Calculated properties

lutetium oxybromide, two-dimensional crystal, parallel-stacked bilayer, Br on top of Lu | vdW-DF-C09 | ionization potential: 7.02 eV
PdTeSe (P3m1), periodic 3/3 multilayer | r²SCAN+D3(BJ) | bulk modulus: 66 GPa
BaSrCd$_2$Sb$_4$ (P4/nmm), periodic 2/2 multilayer | r²SCAN | density: 6.232 g/cm³ | mean distance to the nearest neighbour: 3.150 Å | lattice constant a: 4.530 Å | lattice constant c: 24.32 Å | mean distance from Ba to its 12 nearest neighbours: 3.775 Å | mean distance from Sr to its 12 nearest neighbours: 3.647 Å
HfZrB$_4$ (P6/mmm), periodic 1/1 multilayer | HSE06 | density of states within about 0.4 eV of the Fermi level: 0.087 states/eV per atom | shear modulus (Hill average): 258.1 GPa | Young's modulus (Hill average): 580.0 GPa | elastic constant C11: 621.4 GPa | elastic constant C12: 59.40 GPa | elastic constant C13: 120.1 GPa [expt.: HfZrB4 (alloy, P6/mmm): Young's modulus 528.2 GPa (98% dense, micro-indentation)]